DFT results

r2SCAN gives LaYAu2Si2 (P-6m2) a computed band gap of 0.00 eV.
PBE predicts that Sn₂Ru₃Fe (P-3m1) has a largest atomic moment of 3.19 μB, a magnetisation of 0.00 T, a size of the spin polarisation at Fermi level of 0.0 % and a lead of parallel spins over the best other order of -22 meV per magnetic atom.
r2SCAN gives Pt₃CaB (P4mm) a volume of 15.7 Å³ per atom.
r2SCAN+U gives Pb2MnSiO6 (C2/c) a density of 7.33 g/cm³ and an energy above competing phases of 22 meV/atom.
r2SCAN+rVV10 predicts that Tl₄Sb₂Te₅ (R-3m) has a bulk modulus of 29 GPa.
r2SCAN gives AlPt₂Lu₂ (Immm) a magnetic moment of 0.00 μB per atom.
r2SCAN gives PtIr₄B₂ (P-3m1) a density of 18.97 g/cm³, a cohesive energy of 6.78 eV/atom and a states at Fermi level of 0.706 per eV per atom.
Experimentally, Cd3Y (Cmcm) has a volume of 23.13 Å³/atom (diffraction). r2SCAN predicts that Cd₃Y (Cmcm) has a volume of 23.3 Å³ per atom.
r2SCAN gives TcZrB₄ (Cmmm) a density of 6.68 g/cm³, an energy above competing phases of 94 meV/atom, a cohesive energy of 6.79 eV/atom and a states at Fermi level of 0.29 per eV per atom.
r2SCAN predicts that TcCsH₈ (C2/m) has a volume of 15.2 Å³ per atom.
a test of r2SCAN's magnetic order (no splitting calculated) gives CuMnInTe3 (Cc) a mean altermagnetic splitting in HSE06 of 0.000 eV.
PBE predicts that ZrIrSi (Pnma) (no spin) has a volume of 16.2 Å³ per atom.
r2SCAN+rVV10 predicts that Mo₂SnO₈ (P-3m1) has a magnetic moment of 0.00 μB per atom.
r2SCAN+U fit to orders, Monte Carlo predicts that Ac2NiMnO6 (R-3) (transition: Curie) has a Curie temperature by the fit to orders of 332 K.
HSE06 gives CdYSbTe (P3m1) a magnetic moment of 0.00 μB per atom.
r2SCAN gives Sr2CuRhO6 (I4/m) a computed band gap of 0.00 eV.